DFT results

According to r2SCAN meta-GGA, La3K3S3TeSe2 (Cm) has a volume of 32 Å³ per atom.
According to MACE-MPA-0 (machine-learned potential), Zn2V3TaC2 (P3m1) has a volume of 13 Å³ per atom.
According to DFT (PBEsol), Sn4SSe2Te (P2/m) has a volume of 27 Å³ per atom.
At the HSE06 hybrid DFT level, Sn2SrSb2 (C2/m) shows a volume of 33 Å³ per atom.
At the PET-OMat-S (machine-learned potential) level, MgVRh2 (P4/mmm) shows a volume of 15 Å³ per atom.
According to vdW-DF2, SnMg2SiO6 (R3) has a volume of 11 Å³ per atom.
At the r2SCAN meta-GGA level, CoTa (Pm-3m) (remark: not the ground state) shows a volume of 14 Å³ per atom.
According to HSE06+D3(BJ), VF5 (vanadium(V) fluoride) (Cc) (at 1 GPa) has a volume of 14 Å³ per atom. Experiment gives VF5 (Pnma) at ambient pressure a volume of 14.16 Å³/atom (diffraction).
At the DFT (PBEsol) level, GaSc2S (C2/m) shows a volume of 19 Å³ per atom.
According to r2SCAN-L, Zn2MgS3 (P3m1) (at 1 GPa) has a volume of 20 Å³ per atom.
According to HSE06 hybrid DFT, ZnNaRbO2 (I4mm) has a volume of 20 Å³ per atom.
At the PET-MAD-S 1.6 (machine-learned potential) level, ZnCdSeTe (P3m1) shows a volume of 29 Å³ per atom.
At the PET-OMAD-S (machine-learned potential) level, AlGa2AsTe3 (Cm) shows a volume of 28 Å³ per atom.
At the PBEsol+U level, TiAg2BaF8 (P2/m) (-0.75% biaxial strain in the (100) plane) shows a volume of 15 Å³ per atom.
According to TM, InCu2Rh (P4/mmm) (+2.4% uniaxial strain along [001]) has a volume of 14 Å³ per atom.
At the r2SCAN meta-GGA level, pyrochlore lutetium dititanate (Fd-3m) (+1% uniaxial strain along [001]) shows a volume of 11 Å³ per atom.
According to r2SCAN+SOC, AlInB2As4 (Pmm2) has a volume of 19 Å³ per atom.
At the HSE06 hybrid DFT level, ordered Si0.5Sn0.5 (P-6m2) (at 1.5 GPa) shows a volume of 26 Å³ per atom.
According to HSE06 hybrid DFT, Pt5InP (P4/mmm) has a volume of 16 Å³ per atom.
At the BLYP level, AgZrCd (P6_3/mmc) shows a volume of 21 Å³ per atom.
At the HISS level, Ga6Ir2CeLa (Amm2) (-1% biaxial strain in the (001) plane) shows a volume of 19 Å³ per atom.
At the HSE06 hybrid DFT level, WY6O12 (R-3) shows a volume of 13 Å³ per atom. Measurements on WY6O12 (R-3) find a volume of 13.48 Å³/atom (diffraction).
According to vdW-DF-cx, NiLaCa2Sr (P4/mmm) has a volume of 35 Å³ per atom.
At the r2SCAN meta-GGA level, VTaC2 (R-3m) shows a volume of 10 Å³ per atom.